DFT results

Crystal  Symmetry  System  Functional  Result  experimental value
ZnSiN2  R3m  Al substituting for Si, 1 in 7  optB88-vdW  calculated largest energy gap near the Fermi level 1.271 eV; calculated E_LUMO − E_HOMO 0.000 eV  -
CrSi  P213  (001) surface, 4.5 Å film  PET-OMat-S (machine-learned potential)  surface energy per unit area 1.80 J/m^2  -
VWGe2Si2  Amm2  neutral Si-on-W antisite, 36-atom cell, from the pure elements  DFT-r2SCAN  energy of formation 3.88 eV  -
ZnPdSr2Si6  No. 8  (010) surface, 6.6 Å film  WC  work function Φ 3.54 eV  -
MoSe2  -  sheet  DFT (LDA)  CBM depth below vacuum 3.95 eV  -
Y2Pt2BiSb  R3m  Te substituting for Sb, 1 in 4  DFT-PBE  lattice parameter a 4.741 Å; unit cell dimension c 23.16 Å; average nearest-neighbor distance at the 4-coordinate dopant site 2.937 Å; atomic volume change ΔΩ/Ω0 0.808 %  -
1T-SnSe2  -  -  LDA+SOC  calculated Eg (direct) 0.584 eV  smallest direct gap = 1.97 eV (CdI2 type, single crystal, 77 K, allowed direct transitions, optical absorption edge)
Fe3CoPdNi  P4mm  -  DFT (LDA)  N(E) within ~0.4 eV of EF 1.083 states/eV per atom; near-EF spin polarization -43.17 %; highest spin magnetic moment among all atomic sites 2.748 Bohr magnetons  -
alpha-cristobalite SiO2  No. 96  -  non-SCC DFTB (tight binding)  atomic volume 13.5 A^3/atom  volume = 14.36 Å³/atom (301 K, diffraction)
Al4Ni3  No. 12  (001) surface, 13.7 Å film  DFT-PBEsol  work function Φ 4.47 eV  -
Tl3SbTe3  No. 160  Zn_Tl defect, 16.7% Zn  SCAN  calculated E_LUMO − E_HOMO 0.000 eV  -
MgO  -  -  LAK  calculated largest energy gap near the Fermi level 5.548 eV; calculated E_LUMO − E_HOMO 5.548 eV  band gap = 7.83 eV